DFT results

As measured, unstrained AlAs (F-43m) has a band gap of 2.16 eV (298 K). Within HSE06 hybrid DFT, wurtzite aluminum arsenide (uniaxial ε_[0001] = +2.4%, ε$_⊥$ = 0) is found to have a calculated bandgap energy of 2.3 eV.
In the lab, HgCdC4N4S4 (I-4) shows a band gap of 3.27 eV. Within DFT-LDA, HgCdC$_4$N$_4$S$_4$ (I$\bar{4}$, tetragonal) is found to have a calculated bandgap energy of 2.4 eV.
Within revPBE0, LiCuInAlTe$_4$ (I$\bar{4}$, tetragonal) is found to have a calculated bandgap energy of 2.8 eV.
Within AM05, Ta$_2$MoN$_3$ (R32, rhombohedral) (uniaxial [0001] strain of +2%) is found to have a calculated bandgap energy of 0.0 eV.